Simulation summary

PBE predicts that a (0 1 0)-oriented surface of HfZrNbN3 (space group #44) (9.0-Å-thick slab) has a ⟨dNN⟩ of 2.204 Å, a film thickness measured between the outermost atomic centers of 7.081 Å and a minimum interatomic distance of 2.134 Å. PBEsol predicts that the (010) surface of Ge3Si2C (space group Cm) (3.6 Å film) has a VBM depth below vacuum of 4.94 eV. PBEsol gives Mg2GeSnN4 (space group Pc) an average distance d_avg from Sn to the 4 nearest atoms of 2.052 Å. PW91 predicts that the (111) surface of L12 Ni3Mn (space group Pm-3m) (4.0 Å film) has a density of states within about 0.2 eV of the Fermi energy of 1.097 states/eV per atom, a near-EF spin polarization of -55.37 % and a largest local spin magnetic moment μ_spin of 3.781 μ_B. GLLB-SC gives an ultrathin sheet of 2H-WSSe (1 ML) a directionally averaged hole effective mass (harmonic mean) of 0.460 m₀. MACE-MPA-0 (machine-learned potential) predicts that Cs3RbO2 (space group Pn-3m) has a cell volume per atom of 30.8 A^3/atom. PET-OMAD-S (machine-learned potential) gives a neutral C vacancy defect (Vac(C)) (site 2 of 4) in ordered Hf0.875Zr0.125C (space group #123) (pure-element reservoirs, 32-atom supercell) a formation energy E_f of 1.56 eV. In the lab, NiSi (Pnma) shows a = 5.15, b = 3.35, c = 5.6 Å (powder, X-ray diffraction, on the paper's own axes) and a density of 5.92 g/cm³. PBEsol gives orthorhombic NiSi (space group #62) a length of lattice vector a of 5.140 Å, a b of 3.314 Å, a c of 5.550 Å, a density ρ of 6.096 g/cm3, a ⟨dNN⟩ of 2.266 Å and a minimum interatomic distance of 2.266 Å. PBEsol predicts that a (0 1 0)-oriented surface of HfTa2ZrNbC5 (space group #44) (6.8-Å-thick slab) has a ⟨dNN⟩ of 2.187 Å, a film thickness measured between the outermost atomic centers of 4.656 Å and a minimum interatomic distance of 2.062 Å. PBEsol predicts that a neutral S vacancy defect (Vac(S)) in Hf2S (space group #194) (24-site supercell) has a mean outward NN displacement Δr around the defect of -0.085 Å and a largest displacement magnitude among host-lattice atoms of 0.086 Å. r²SCAN+D3(BJ) predicts that a Ti dopant on an Al site (Ti(Al)) (next to 2 Br, 1 Cl and 1 P) in Al2PCl2Br (space group #10) (sublattice concentration 1/8) has a net spin magnetic moment per cell of 1 μ_B and a largest local spin magnetic moment μ_spin of 0.751 μ_B. PBE gives a (1 0 0)-oriented surface of Zr6CN5 (space group #12) (14.7-Å-thick slab) a workfunction of 2.62 eV. LDA predicts that a (0 0 1)-oriented surface of β-TaNO (space group #14) (7.6-Å-thick slab) has a surface energy σ of 2.13 J m⁻². PBE gives GaSc2AlB2N6 (space group Cm) an average distance d_avg from Al to the 4 nearest atoms of 1.891 Å and an average distance d_avg from Sc to the 4 nearest atoms of 2.144 Å. Experiment gives Al0.5In0.5P (alloy, F-43m) a smallest direct gap of 2.61 eV (film, 6e+17 carriers per cm³, p-type cladding layer in laser structure, photoreflectance). PBE predicts that the (11-20) surface of CuPt-ordered InAlP2 (space group R3m) (4.1 Å film) has a theoretical direct gap Eg,dir of 2.146 eV. PBE+D3(BJ) predicts that an In dopant on a Sn site (In(Sn)) in TiSnS4 (space group #156) (sublattice concentration 1/4) (remark: doubtful) has a substitutional energy of 0.75 eV. revPBE predicts that Hf5Al2C3 (space group #166) has a density of states within about 0.4 eV of the Fermi energy of 0.286 states/eV per atom. PBEsol predicts that a (0 1 0)-oriented surface of CoNiGeSi (space group #11) (9.8-Å-thick slab) has a density of states within about 0.2 eV of the Fermi energy of 0.473 states/eV per atom. PBE predicts that a (0 1 0)-oriented surface of Ta2WCN2 (space group #38) (13.8-Å-thick slab) has a density of states within about 0.2 eV of the Fermi energy of 0.445 states/eV per atom. PBEsol gives a neutral Na vacancy defect (Vac(Na)) in Na2SiO3 (space group #36) (pure-element reservoirs, 36-atom supercell) a formation energy E_f of 4.27 eV. LDA gives the neutral Mg self-interstitial (Mg(i)) in ordered Mg0.5Zn0.5Se (space group #156) (pure-element reservoirs, 36-atom supercell) (remark: doubtful: it includes the strain energy of another functional's geometry) a formation energy E_f of 1.61 eV. PBE+D3 gives a (1 0 0)-oriented surface of ordered AgIn0.5Ga0.5Se2 (space group #82) (15.0-Å-thick slab) a VBM depth below vacuum of 5.52 eV. Experiment gives the (001) surface of Fe (Im-3m) a work function of 4.4 eV ((001) face, approximate value). PBE predicts that the (001) surface of bcc Fe (space group Im-3m) (14.2 Å film) has a workfunction of 3.90 eV. RPBE gives ZrCo6Si2Ge4 (space group #187) (remark: doubtful: it includes the strain energy of another functional's geometry) an energy of mixing ΔE_mix (reference states: ZrCo6Ge6 and ZrCo6Si6, both in space group P6/mmm) of -1.649 meV per atom.